In experiments on BaTiO3 (P4mm), the highest zone-centre phonon is 515 cm⁻¹ (single crystal, Raman). Within PBEsol, tetragonal BaTiO3 in P4mm (remark: without LO-TO splitting) is found to have a highest optical phonon frequency at Γ of 514 cm-1.
Within r2SCAN, Ru2Rh in C2/c (+1.2% uniaxial strain along [001]) is found to have a volume of 14 Å3/atom.
monoclinic Y2GeSnO7 in Cm ((010) plane strained biaxially by -0.75%) was studied in PBE, where its volume equals 15 Å3/atom.
Within PBEsol, a sheet of MnFeBr4 (+2% uniaxial strain in its plane, at right angles to a shortest lattice vector) is found to have a magnetic moment of 1.5 μB per atom.
Within PET-MAD-S 1.6 (machine-learned potential), orthorhombic InGaAsSb in Pmm2 ((100) plane strained biaxially by -2.4%) is found to have a volume of 28 Å3/atom.
In3GaO6 in R3 was studied in vdW-DF-cx, where its ΔEf equals -1.7 eV per atom.
In the lab, LaAs (Fm-3m) shows a volume of 28.72 Å³/atom (diffraction). Within r2SCAN+rVV10, NaCl-type LaAs is found to have a volume of 29 Å3/atom.
Within rev-vdW-DF2, orthorhombic tungsten molybdenum telluride (WMo3Te8) in Imm2 ((010) plane strained biaxially by -1.5%) is found to have a hole conductivity effective mass (directional harmonic mean) of 0.676 mₑ and an average in-plane stress (σxx + σyy)/2 (tensile > 0) of -2.389 GPa.